According to GFN1-xTB (tight binding), Al4P3As in Amm2 has a G_H of 35.65 GPa, an E_VRH of 91.40 GPa, a Poisson's ratio ν_H in the Hill approximation of 0.282, a Vickers hardness H_V from an empirical formula of 5.383 GPa, an isotropic aggregate V_P of 6.628 km s⁻¹ and a polycrystalline transverse sound velocity of 3.652 km s⁻¹.
At the PBE+D3(BJ) level, ordered In0.5Ga0.5S in P-6m2 (ε_[0001] = +3%, uniaxial) (remark: doubtful) shows an orientationally averaged electronic relative permittivity ε_r,∞ of 6.466 and a static refractive index n(0) averaged over directions of 2.543.
At the PET-MAD-S 1.6+D3(BJ) (machine-learned potential) level, TiSn3S2Se6 in P3m1 shows a V/N of 24.4 Å3/atom.
According to AM05, Sb2WO6 in Aea2 (remark: doubtful) has a m_e* of 1.43 m_e.
According to PBE+D3(BJ), gallium arsenide (+3% biaxial strain parallel to (001)) (remark: without LO-TO splitting) has a highest phonon wavenumber at q = 0 (without LO–TO splitting) of 266 1/cm. As measured, unstrained GaAs (F-43m) has a highest zone-centre phonon of 267.5 cm⁻¹ (zone-centre TO phonon).
According to PET-OMat-S (machine-learned potential), HfTaNb4N6 in P3m1 (remark: without LO-TO splitting) has a highest phonon wavenumber at q = 0 (without LO–TO splitting) of 560 1/cm.
At the DFT-PBEsol level, orthorhombic ditungsten carbide shows a density of states within about 0.4 eV of the Fermi energy of 0.474 states/eV per atom.
According to vdW-DF-cx, ZrIn in Pm-3m (remark: without LO-TO splitting) has a highest phonon wavenumber at q = 0 (without LO–TO splitting) of 175 1/cm.
At the DFT-PBE level, 2H-gold shows a density of states within about 0.2 eV of the Fermi energy of 0.296 states/eV per atom and an average band velocity magnitude at E_F of 13.01 10⁵ m/s.
At the DFT-PBEsol level, ordered Cs0.5Rb0.5AlBr0.5Cl2.5 in Imm2 shows a theoretical density of 3.111 g/cm³, an average nearest-neighbor distance ⟨d_NN⟩ of 2.662 Å, a lattice parameter a of 7.253 Å, a lattice parameter b of 7.322 Å, a lattice parameter c of 10.64 Å and a ⟨d⟩ from the Al site to its 6 NNs of 2.605 Å.
At the PBE+U level, Ba4VTaO8 in C2/m shows a highest spin magnetic moment among all atomic sites of 1.760 μ_B.
At the PBE+D3(BJ) level, GeSSe in P3m1 shows a density of states within about 0.2 eV of the Fermi energy of 0.186 states/eV per atom, a G_H of 21.83 GPa, an E_VRH of 55.30 GPa, an elastic stiffness coefficient c11 of 127.2 GPa, an elastic stiffness coefficient c12 of 46.32 GPa and an elastic stiffness coefficient c13 of 14.60 GPa.
According to DFT-PBEsol, MnPt2Co in P3m1 (remark: not the ground state) has an average band velocity magnitude at E_F of 2.671 10⁵ m/s and a highest spin magnetic moment among all atomic sites of 3.228 μ_B.
According to DFT-PBE, Hf2TiSe6 in Immm has a formation energy of -0.86 eV/atom.
At the r2SCAN+rVV10 level, AgCu7O4 in P2/m shows a theoretical minimum direct energy gap of 0.719 eV.
At the DFT-PBEsol level, Ca2In2O5 in C2/c shows a theoretical minimum direct energy gap of 1.067 eV.